Simulation summary

The (100) surface of InAlP2 (space group Pmn21) (8.0 Å film) was studied in HSE06, where its calculated Eg^dir equals 2.806 eV. Experiment gives Al0.5In0.5P (alloy, F-43m) a smallest direct gap of 2.69 eV (film, 5 K).

Within LDA, a neutral Na vacancy (site 1 of 3) in KNa5S6 (space group Amm2) (36-atom cell) (remark: doubtful) is found to have a cell spin magnetic moment of 0.165 μ_B and a highest spin magnetic moment among all atomic sites of 0.015 μ_B.

SnPtS4 (space group P2/m) was studied in PBE+D3(BJ), where its directional harmonic mean hole mass ⟨1/mh*⟩⁻¹ equals 0.485 m_0.

Within PBE, an Au dopant on a Pt site (site 3 of 3) in Pt3Ru5 (space group Pmm2, no. 25) (x_Au = 8.33%) is found to have a mean density of states in a window of roughly ±0.4 eV centred on EF of 1.188 states/eV per atom.

TiWRuCu (space group P4mm) was studied in PBEsol, where its mean density of states in a window of roughly ±0.2 eV centred on EF equals 0.704 states/eV per atom and its average Fermi velocity equals 3.271 10⁵ m/s.

Within PBE+D3(BJ), Mo3SeS5 (space group Cm, no. 8) (remark: without LO-TO splitting) is found to have a maximum zone-center phonon frequency (no LO-TO splitting) of 453 cm^-1.

A two-dimensional (2D) nanosheet of BC8 (dopants far apart) was studied in SevenNet-0 (machine-learned potential), where its pair association energy (negative favors association) equals -0.006 eV.

Within r2SCAN, a neutral missing Se atom (next to 2 Mo and 1 Ta) in a sheet of MoTaSe4 (36 atoms per supercell) (remark: doubtful) is found to have a mean density of states in a window of roughly ±0.4 eV centred on EF of 0.402 states/eV per atom.

Within PBEsol, Al2CO (space group R3m) is found to have an a-axis lattice constant of 3.232 angstrom, a length of lattice vector c of 15.11 angstrom, a density ρ of 2.988 g/cc, a mean nearest-neighbor separation of 1.915 angstrom and a mean separation ⟨d⟩ between oxygen and its 4 closest neighbors of 1.997 angstrom. Experiment gives Al2CO (wurtzite type, P63mc) a density of 3.09 g/cm³ (X-ray density, x-ray diffraction).

ZrSn3Se8 (space group P-3m1) was studied in r2SCAN+D3(BJ), where its volume per atom equals 26.2 Å³/atom.

A Cl dopant on a Se site in ordered SnS1.5Se0.5 (space group Imm2, no. 44) (1/4 substitution) was studied in PBEsol, where its substitution energy equals -0.70 eV.

Within PBEsol, ordered Ga0.5Al0.5N (space group P3m1, no. 156) is found to have a calculated Eg^dir of 2.984 eV.